Formula	Symmetry	System	Method	Remark	Volume [Å³ per atom]	expt.
ordered Sn0.25Si0.75	#187	+1% strain applied along the [0001] axis	mBEEF	-	23.5	-
PbSrSSe	#123	-	MS2	-	28.4	-
strontium copper oxide SrCu2O3	#59	-0.5% strain applied along the [001] axis	BEEF-vdW	-	13.9	-
BiSrBS4	#12	(100)-plane biaxial strain: +1.2%	PBEsol	-	22.6	-
MoCr7 intermetallic	#139	-	HSE03	-	11.7	-
ZrAg5 intermetallic	#123	-	SCAN+rVV10	-	17.6	-
Ti3Ni2Ga intermetallic	#123	-	MS-B86bl	-	14.2	-
rubidium sodium magnesium oxide RbNaMgO2	#15	P = 20 GPa	r2SCAN	-	12.8	-
ZrHf2CN2	#156	-1.5% strain applied along the [11-20] axis	SevenNet-l3i5 (machine-learned potential)	-	12.1	-
15R-silicon carbide	-	+0.8% strain applied along the [11-20] axis	non-SCC DFTB (tight binding)	-	10.6	unstrained SiC (P3m1): volume 10.34 Å³/atom (diffraction)
ordered KTa0.75Nb0.25O3	#229	-	vdW-DF2	-	13.6	-
ordered AlP0.5Sb0.5	#26	+1.2% strain applied along the [001] axis	LDA	-	24.3	-
LaNbO4	I41/amd	-	MS-PBEl	-	16.7	LaNbO4 (C2/c): volume 13.85 Å³/atom (diffraction)
titanium niobium silicide TiNb2Si2	#127	-	r2SCAN	-	15.5	-
calcium rhodium indium germanide CaRh3InGe	#187	-	PET-OMAD-S (machine-learned potential)	-	18.1	-
magnesium cadmium tin sulfide MgCdSnS3	#156	-	LDA	-	20.1	-
hafnium oxide Hf4O	#221	-	MACE-MPA-0 (machine-learned potential)	-	18.0	-
NbIr3 intermetallic	#221	-	PBEsol	-	14.6	volume 14.75 Å³/atom (diffraction)
Na2SrMgBi2 intermetallic	#115	-	r2SCAN	-	34.8	-
GeCSi6	#6	-	HSE06	-	17.6	-
ScSF	P4/nmm	-	r2SCAN+SOC	-	13.7	-
ScPdIn intermetallic	#63	-	LDA	-	18.0	-
ordered Mg0.5Zn0.5Se0.375S0.625	#1	-	HSE06	-	22.6	-
Hg2Pb3Se3Te2	#8	-	HISS+SOC	doubtful: it relaxed to a cell whose proportions differ from the given one's by over 8%	31.2	-